At the PBE level, TiTaSi$_2$ in R$\bar{3}$m shows a unit-cell parameter a of 3.611 Å, a c lattice constant of 17.85 Å, a ρ$_{calc}$ of 7.041 g/cm3, a mean nearest-neighbour (NN) spacing of 2.552 Å and a shortest interatomic contact of 2.542 Å.
According to LAK, the (100) face of ordered Hf$_{0.5}$Ti$_{0.5}$O$_2$ in P$\bar{4}$2$_1$m (d$_{slab}$ = 9.5 Å) (remark: doubtful: it includes the strain energy of another functional's geometry) has a specific surface energy of 1.2 J/m2.
At the PBE level, PtCo2Si6 in Immm shows a formation enthalpy of -0.5 eV/atom.
At the LDA level, a thin (110)-oriented layer of ordered Mg$_{0.5}$Zn$_{0.5}$O (thickness ≈ 8 Å, indexed as {100} in the underlying cubic cell) shows an EA of 3.5 eV.
According to PBEsol, a neutral Ba vacancy in C15 Laves phase BaPd$_2$ in Fd$\bar{3}$m (24 atoms per supercell) has an average DOS within approximately ±0.4 eV of the Fermi level of 0.332 states/eV per atom.
At the PBEsol level, the (100) face of RbAuO$_2$ in Cmcm (d$_{slab}$ = 7.1 Å) shows a specific surface energy of 0.2 J/m2.
According to PBE, the (100) surface of Ni3Fe in I4/mmm (5.3 Å film) has a WF of 4.7 eV.
At the PET-OMAD-S (machine-learned potential) level, ordered Ga$_{0.5}$ScAl$_{0.5}$BN$_3$ in Cm shows a θ$_D$ from elastic constants of 665.9 K.
According to PBE, a neutral Zr vacancy (4-fold site) in ordered Hf$_{0.25}$Zr$_{0.75}$O$_2$ in P$\bar{4}$2m (24 atoms per supercell) has a calculated largest gap near E$_F$ of 2.857 eV and a calculated energy of the lowest unoccupied state relative to the highest occupied state of 0.397 eV.
At the PBEsol level, a neutral Zn vacancy in ordered Mg$_{0.5}$Cd$_{0.25}$Zn$_{0.25}$O in Pmm2 (32 atoms per supercell) (remark: doubtful: the moment doesn't fit the electron count, so bands are partly filled on this k-mesh) shows a net magnetic moment of the simulation cell (spin only) of 0.839 μ_B and a largest atomic spin magnetic moment of 0.124 μ_B.
At the PBEsol level, the (010) surface of TiPtSi2 in Pmn21 (5.5 Å film) shows a mean nearest-neighbour (NN) spacing of 2.489 Å, a slab thickness d between the centres of the outermost atoms of 4.088 Å and a shortest interatomic contact of 2.422 Å.
According to PET-OMat-S (machine-learned potential), ordered SnS$_{0.5}$Te$_{0.5}$ in R$\bar{3}$m has a formation enthalpy of -0.3 eV/atom.
According to LDA, the (111) surface of CaF2 in Fm-3m (9.6 Å film) has a calculated smallest valence-to-conduction band gap at the same k-point of 6.742 eV. Experiment gives bulk CaF2 (Fm-3m) a smallest direct gap of 12.1 eV (far-UV reflectance).
According to r²SCAN, P replacing Ge in zinc-blende Sn$_{0.5}$Ge$_{0.5}$ (doped with 25% phosphorus) (remark: doubtful) has an average DOS within approximately ±0.4 eV of the Fermi level of 0.278 states/eV per atom.
At the SevenNet-0 (machine-learned potential) level, CdZn$_5$S$_3$O$_3$ in P3m1 shows an incompressibility of 75 GPa.
According to LDA, Fe$_2$CoNi in P4/mmm has a unit-cell parameter a of 2.414 Å, a c lattice constant of 6.888 Å, a ρ$_{calc}$ of 9.490 g/cm3, a mean nearest-neighbour (NN) spacing of 2.404 Å and a shortest interatomic contact of 2.400 Å.